monoclinic CsBiN (C2/m), +2% biaxial strain in (010), no Poisson relaxation
functional: hybrid DFT (HSE06)
remark: doubtful: it relaxed to a cell whose proportions differ from the given one's by over 8%
calculated VBM–CBM gap: 0.00 eV

orthorhombic Cs2InAs (Amm2)
functional: DFT (LDA)
calculated minimum direct band gap: 0.234 eV

Li2TiTeO6 (R3)
functional: r2SCAN+D3(BJ)-ATM
volume: 10.5 A^3/atom

rhombohedral Tl2Ga2Se3Te (R3m)
functional: optB86b-vdW
remark: doubtful: it includes the strain energy of another functional's geometry
formation energy: -0.26 eV atom⁻¹

trigonal Y3PdAg2 (P-3m1)
functional: DFT (r2SCAN)
formation energy: -0.52 eV atom⁻¹

tetragonal GaAl4N5 (I4/m), under 16 GPa
functional: DFT (r2SCAN)
relative volume variation: -5.149 %

monoclinic Co2SbAsS2 (P2_1)
functional: MS1
electron band mass: 2.37 m_e

Ba2CdTeO6 (R-3)
functional: r2SCAN+D3(BJ)-ATM
remark: doubtful
hole effective mass (harmonic mean over directions): 1.477 m_e

triclinic KCdSbBrCl5 (P1)
functional: DFT-PBEsol
shear modulus (VRH average): 5.26 GPa
isotropic Young's modulus in the Voigt–Reuss–Hill (VRH) scheme: 14.05 GPa
maximum phonon frequency at Γ (simulation cell): 237.7 cm⁻¹
alloy formation enthalpy from the P312 parent compounds KCdSbCl6 and KCdSbBr6: 0.096 meV per atom
polycrystalline Poisson's ratio ν (Hill average): 0.335
v_L (polycrystal): 2.601 km/s

cubic Cs2SiH6 (Fm-3m)
functional: OFR2
hole effective mass (harmonic mean over directions): 1.912 m_e

orthorhombic Ba2In2O5
functional: DFT (r2SCAN)
cell length a: 16.70 angstrom
b lattice parameter: 6.136 angstrom
lattice constant c: 5.983 angstrom
ρ: 6.328 g/cm^3
mean nearest-neighbour distance: 2.215 angstrom
smallest first-neighbour distance of indium: 2.042 angstrom
experiment: a = 16.754, b = 6.105, c = 5.973 Å (diffraction, on the paper's own axes)

trigonal Cs2LiGaCl6 (P-3m1)
functional: DFT-PBEsol
volume: 26.7 A^3/atom

Ruddlesden-Popper Ba2ZrO4 (I4/mmm), -4.5% biaxial strain in the (001) plane, other dimensions held
functional: rVV10
E_strain: 71.83 meV per atom
mean biaxial stress (tension positive): -16.52 GPa

Y2Mn3NiGe4 (C222)
functional: DFT-PBEsol
net magnetic moment μ: 0.51 μB per atom

monoclinic BaAsBS4 (C2/m)
functional: EV93
calculated VBM–CBM gap: 2.54 eV

CrB-type YSi
functional: vdW-DF-cx
calculated VBM–CBM gap: 0.00 eV
experiment: band gap 0 eV (metallic, no gap)